How well do first-principles methods describe Ti5Si3 (P63/mcm)?

### C11
| source | value | notes |
|---|---|---|
| expt. | 285 GPa | hexagonal Ti5Si3, 298 K |
| PBE0 | 319 GPa | calculated |
| HSE06+D3 | 359 GPa | calculated |
| r2SCAN+D3 | 314 GPa | calculated |
| LDA | 310 GPa | calculated |
| HSE06 | 320 GPa | calculated |
| OFR2 | 300 GPa | calculated |
| rVV10 | 280 GPa | calculated |
| PBEsol | 298 GPa | calculated |
| PBE | 280 GPa | calculated |
| r2SCAN+rVV10 | 306 GPa | calculated |
| optB86b-vdW | 286 GPa | calculated |
| HSEsol | 334 GPa | calculated |
| revTPSS | 306 GPa | calculated |
| r2SCAN | 301 GPa | calculated |

### Resistivity at 300 K
| source | value | notes |
|---|---|---|
| expt. | 55 μΩ cm | D8_8, Mn5Si3 type |
| expt. | 50 μΩ cm | hexagonal, 293 K |
| expt. | 54.9 μΩ cm | - |
| phonons alone in r2SCAN, at 300 K | 46.46 μΩ cm | calculated |
| r2SCAN | 46 μΩ cm | calculated |

### Bulk modulus
| source | value | notes |
|---|---|---|
| expt. | 140 GPa | single crystal, Hill average of elastic constants measured by resonance |
| vdW-DF-cx | 147 GPa | calculated |
| r2SCAN+D4 | 150 GPa | calculated |
| vdW-DF2 | 123 GPa | calculated |
| OFR2 | 149 GPa | calculated |
| MS2 | 151 GPa | calculated |
| optB88-vdW | 139 GPa | calculated |
| LDA | 157 GPa | calculated |
| PBE | 140 GPa | calculated |
| PBE0 | 159 GPa | calculated |
| r2SCAN | 148 GPa | calculated |
| the RPA on the bulk modulus (on r2SCAN's orbitals) | 141 GPa | calculated |
| SCAN | 149 GPa | calculated |
| HSE06 | 157 GPa | calculated |
| PBEsol | 150 GPa | calculated |